{"compound": "RuNi5", "space_group": "Amm2", "method": "DFT-r2SCAN", "E_form [eV per atom]": 0.10}
{"compound": "YCu4P2", "space_group": "P42/mnm", "system": "(001) slab, film thickness 5.6 Å", "method": "PET-OMat-S (machine-learned potential)", "surface energy [J/m2]": 1.23}
{"compound": "Ga3Al2P4Sb", "space_group": "R3m", "system": "(11-20) slab, film thickness 3.9 Å", "method": "DFT (LDA)", "calculated electronic band gap [eV]": 1.82}
{"compound": "SrNiGe3", "space_group": "I4mm", "method": "DFT-r2SCAN", "lattice constant a [Å]": 4.367, "length of lattice vector c [Å]": 9.961}
{"compound": "Ru3GaAl2", "space_group": "Cmmm", "system": "neutral Ga-on-Al antisite, 24-atom cell, from the pure elements", "method": "vdW-DF-C09", "remark": "doubtful: it includes the strain energy of another functional's geometry", "defect formation enthalpy ΔHf [eV]": 0.69}
{"compound": "Au4Cu", "space_group": "I4/m", "system": "(100) slab, film thickness 12.8 Å", "experimental value": "Cu0.2Au0.8 (alloy): mean surface energy = 1.14 J/m² (1123 K)", "method": "DFT-PBEsol", "surface energy [J/m2]": 1.42}
{"compound": "Co5Ni", "space_group": "P-62m", "system": "(10-10) slab, film thickness 14.8 Å", "method": "DFT-r2SCAN", "density of electronic states g(E) within roughly 0.2 eV on either side of the Fermi level [states/eV per atom]": 0.787, "DOS spin polarization near EF [%]": -66.02, "largest atomic spin magnetic moment [μ_B]": 2.117}
{"compound": "Li4RuH6", "space_group": "R-3c", "system": "neutral Li vacancy (8-fold site), 44-atom supercell, referenced to the pure elements", "method": "DFT-r2SCAN", "defect formation enthalpy ΔHf [eV]": 3.02}
{"compound": "Ca3Zn2Ga", "space_group": "P-3m1", "system": "(10-10) slab, film thickness 13.3 Å", "method": "BEEF-vdW", "density of electronic states g(E) within roughly 0.2 eV on either side of the Fermi level [states/eV per atom]": 0.750}
{"compound": "Ti6SnGePt", "space_group": "P-6", "method": "optB86b-vdW", "remark": "doubtful: it includes the strain energy of another functional's geometry", "ΔH_mix relative to Ti6Ge2Pt (P-62m) and Ti6Sn2Pt (P-62m) [meV per atom]": -5.397}
{"compound": "Ce2Pd2Pb", "space_group": "P4/mbm", "system": "(100) slab, film thickness 11.7 Å", "method": "PET-OMat-S (machine-learned potential)", "surface energy [J/m2]": 0.82}
{"compound": "CaTi2N3", "space_group": "Immm", "system": "(010) surface, 8.3 Å film", "method": "mBEEF", "WF [eV]": 2.87}
{"compound": "Ac2S2Te", "space_group": "P-3m1", "system": "(11-20) slab, film thickness 9.7 Å", "method": "r²SCAN+SOC", "E_vac − E_CBM [eV]": 2.26}
{"compound": "Mg3MoN4", "space_group": "C2/m", "system": "(110) slab, film thickness 11.2 Å", "method": "DFT-HSE06", "E_vac − E_VBM [eV]": 5.02}
{"compound": "Ti6Bi2P", "system": "(10-10) slab, thickness ≈ 12 Å, indices referred to the ordered cell, Zr substituted for the outermost Ti", "method": "DFT (LDA)", "WF [eV]": 3.61}
{"compound": "Y5Ru2Au", "space_group": "Fmmm", "system": "neutral Ar interstitial, 32-atom cell", "method": "AM05", "density of electronic states g(E) within roughly 0.4 eV on either side of the Fermi level [states/eV per atom]": 0.790}
{"compound": "VPtSe4", "space_group": "C2/m", "system": "2D form, number of layers: 2", "method": "BEEF-vdW", "net magnetization [μ_B/atom]": 0.16}
{"compound": "hexagonal GaTe", "space_group": "P63/mmc", "system": "Be substituting for Te, 6.25% Be", "experimental value": "GaTe (P63/mmc): smallest direct gap = 1.45 eV (film, optical transmission)", "method": "r²SCAN+rVV10", "calculated largest Eg near the Fermi energy [eV]": 0.467, "calculated highest occupied to lowest unoccupied eigenvalue gap [eV]": 0.000}
{"compound": "cadmium iodide", "space_group": "P-3m1", "system": "In on the Cd site (site 3 of 3), substitution level 1/12", "method": "DFT (LDA)", "substitution energy E_sub [eV]": 0.52}
{"compound": "Y2Rh3Si", "space_group": "P63/mmc", "system": "(10-10) slab, film thickness 14.2 Å", "method": "DFT-PBEsol", "WF [eV]": 3.31}
{"compound": "ZrTiMo2C4", "space_group": "C2/m", "method": "DFT-PBEsol", "E_form [eV per atom]": -0.50}
{"compound": "La4Pt", "space_group": "I4/m", "system": "neutral interstitial C atom, 25-atom supercell, referenced to the pure elements", "method": "MS0", "remark": "doubtful: it includes the strain energy of another functional's geometry", "defect formation enthalpy ΔHf [eV]": -0.08}
{"compound": "W3Al8", "system": "(100) slab, ~13 Å slab cut parallel to the {320} planes of the tetragonal parent structure", "method": "DFT-HSE06", "WF [eV]": 4.12}
{"compound": "BaIrPtO6", "space_group": "P312", "method": "optB86b-vdW", "remark": "doubtful: it includes the strain energy of another functional's geometry", "E_form [eV per atom]": -1.32}